Sc2Ge2O7 [P2_1/c] | DFT-r2SCAN | hole eff. mass (directional harmonic avg.): 1.512 m0
TiW2Mn [F-43m], (110)-oriented surface, 10.8 Å thick layer | MACE-MPA-0 (machine-learned potential) | surface energy γ: 2.7 J m-2
CaPdGe [P2_1/c] | DFT-r2SCAN | minimum interatomic distance: 2.449 Å
Yb4Rh7Ge6 [Im-3m], Co substituting for Rh (4-fold site), 1 in 14 | DFT-PBEsol | length of lattice vector a: 8.237 Å | average distance from the dopant site to its 4 nearest neighbors: 2.463 Å | per-atom volume change ΔV/V_0: -0.701 %
Ga2Se2Te [I41md], Cl substituting for Se, 1 in 12 | revTPSS (remark: doubtful: it includes the strain energy of another functional's geometry) | energy of substitution: 0.8 eV
HfSn2GeO8 [Cmmm] | DFT-HSE06 | length of lattice vector a: 6.616 Å | b-axis lattice constant: 6.643 Å | length of lattice vector c: 6.253 Å | crystal density: 7.450 g/cm^3 | average nearest-neighbour interatomic distance: 1.973 Å | minimum interatomic distance: 1.910 Å
Sc4Bi2O [I4/mmm], (100)-oriented surface, 6.4 Å thick layer | MACE-MPA-0 (machine-learned potential) | surface energy γ: 0.7 J m-2
Heusler ScPd2Al, (110)-oriented surface, 11.1 Å thick layer | DFT-PBEsol | electronic DOS in a window of about ±0.2 eV centered on the Fermi energy: 0.598 states/eV per atom
Ag2Zn3Ga2 [C2/m] | r2SCAN+SOC (remark: doubtful: it includes the strain energy of another functional's geometry) | enthalpy of formation: 0.1 eV per atom
Cd2Hg2SSe3 [P3m1], neutral S vacancy, supercell size: 32 atoms | DFT-HSE06 | calculated largest gap near E_F: 1.309 eV | calculated energy gap between occupied and unoccupied states: 1.309 eV
Sr2SbSnP [P21/m] | DFT-HSE06 | calculated E_g^dir: 1.254 eV
In2S3 [I4_1/amd], Pb atom occupying an In lattice site (site 2 of 3), 1 in every 16 substituted | mTASK | calculated largest gap near E_F: 1.121 eV | calculated energy gap between occupied and unoccupied states: 0.000 eV [expt.: undoped In2S3 (beta, tetragonal, I41/amd): band gap = 2.0 eV (single crystal, optical absorption)]
MgScPt [P-62m], (10-10)-oriented surface, 18.4 Å thick layer | DFT-PBEsol | electronic DOS in a window of about ±0.2 eV centered on the Fermi energy: 0.759 states/eV per atom
Nb5S2 [P-1] | DFT-r2SCAN | length of lattice vector a: 5.571 Å | b-axis lattice constant: 5.973 Å | length of lattice vector c: 7.476 Å
TaNb2Al9 [C2/m], (100)-oriented surface, 8.5 Å thick layer | DFT-r2SCAN | work function φ: 4.2 eV
In2PSb [C2] | DFT-PBEsol (remark: without LO-TO splitting) | highest Γ-point phonon frequency: 309 cm^-1
MgCd3Se2Te2 [P3m1], neutral Te vacancy (site 3 of 4), supercell size: 48 atoms | DFT-HSE06 | calculated largest gap near E_F: 1.055 eV | calculated energy gap between occupied and unoccupied states: 1.055 eV
LaYO2 [R-3m], Ti atom occupying an Y lattice site, 1 in every 7 substituted | HSE12 (remark: doubtful: the moment doesn't fit the electron count, so bands are partly filled on this k-mesh) | calculated energy gap between occupied and unoccupied states: 0.000 eV | total spin magnetic moment of the cell: 1.5 μB | maximum local spin moment: 1.136 μB
Zr2N2O [C2/m], (001)-oriented surface, 12.2 Å thick layer | DFT (LDA) (remark: doubtful: it includes the strain energy of another functional's geometry) | surface energy γ: 1.0 J m-2
Ta3Ru4Al [P4/mmm] | DFT-HSE06 | electronic DOS in a window of about ±0.2 eV centered on the Fermi energy: 0.463 states/eV per atom
H2MnOCl2 [Pnma] | PBEsol+U | calculated largest gap near E_F: 3.967 eV | calculated energy gap between occupied and unoccupied states: 3.967 eV
VMoNbS6, neutral S vacancy (next to 2 Mo and 1 V) in a sheet, 27-atom cell, μ_i = μ_i(pure element) | PET-OMat-S (machine-learned potential) | formation energy E_f: 2.7 eV
CuBO2 [I-42d], (110)-oriented surface, 12.2 Å thick layer | HISS (remark: doubtful: it includes the strain energy of another functional's geometry) | surface energy γ: 0.5 J m-2
Pt3B [P2221], neutral H interstitial, 32-atom cell | HSE12s | electronic DOS in a window of about ±0.4 eV centered on the Fermi energy: 0.321 states/eV per atom